Calculated properties

Nb4Ba3O12 (space group P4/mmm) by DFT (r2SCAN) -> volume per atom 14.0 Å^3/atom
LuCaF5 (space group C2/c) by hybrid DFT (HSE06) -> calculated Eg (direct) 8.63 eV
Sn5Te6 (space group R-3m) by r2SCAN+rVV10 -> B0 37 GPa
SnAu2O3 (space group P212121) by hybrid DFT (HSE06) -> calculated Eg (direct) 1.61 eV
PdY(010) surface (space group Cmcm) by RPBE -> RPBE ΔE_ads(*H) -0.418 eV, CO adsorption energy (RPBE) -0.99 eV, ΔE(*H) − ΔE(*CO) (GGA-RPBE) 0.58 eV
SnHgAg2Te3S (space group Cm) by r2SCAN+rVV10 -> formation energy per atom -0.17 eV per atom
Pt3S4(0001) surface (space group R-3m) by r2SCAN+rVV10 -> surface energy per unit area 0.28 J m-2
CdSbP (space group C2) by the study of doping limits (r2SCAN+rVV10, against HSE06's band edges) -> E_CBM − E_pin for n-type doping -0.39 eV, E_pin(p-type) − E_VBM 0.01 eV, doping limit (lesser of n-type and p-type) -0.39 eV
UNaF6(110) surface (space group Fm-3m) by r2SCAN+rVV10 -> surface energy per unit area 0.23 J m-2
CuAu-ordered GaInSb2, germanium-on-antimony substitution (GeSb) by the study of a defect (r2SCAN+rVV10, against HSE06's band edges) -> defect formation enthalpy at mid-gap EF under the growth conditions most favourable to the defect 0.19 eV
Mn6DyGe6 (space group P6/mmm) by DFT (r2SCAN) -> volume per atom 14.5 Å^3/atom [experimental value: volume = 14.85 Å³/atom (diffraction)]
AgCu2SbTe4 (space group I-42m), interstitial S by r2SCAN+rVV10 -> V(host + one S atom) − V(host) 20.6 Å^3, total magnetic moment of the cell with one extra S atom relative to the pristine cell 0.00 μ_B
Na2SnSe3 (space group P21/c) by DFT (r2SCAN) -> formation energy per atom -0.93 eV per atom
Y6O (space group Pnma) by DFT (r2SCAN) -> B0 52 GPa
C15 Ru2La by DFT (r2SCAN) -> formation energy per atom -0.10 eV per atom
Pt7TbGe2 (space group I4/mmm), carbon at an interstitial site (C_i) by DFT (r2SCAN) (remark: 4f moments left out) -> Eb of one added C atom -3.18 eV, V(host + one C atom) − V(host) 13.1 Å^3, total magnetic moment of the cell with one extra C atom relative to the pristine cell 0.00 μ_B